PBE+U predicts that LiMn11O17 [R3m] has a volume of 14 Å³ per atom. AM05 predicts that Mg2CdZnO4 [Pm] (+3.38% shear strain between [001] and [010]) has a mean electron mass of 0.22 electron masses. Experiment gives CdTe (F-43m) a volume of 34.01 Å³/atom (diffraction). r²SCAN gives wurtzite CdTe a volume of 35 Å³ per atom. In experiments on unstrained FeNi3 (Pm-3m), the volume is 11.14 Å³/atom (diffraction). EAM (force field) predicts that L12 FeNi3 [Pm-3m] (+1% uniaxial strain along [111]) has a volume of 10 Å³ per atom.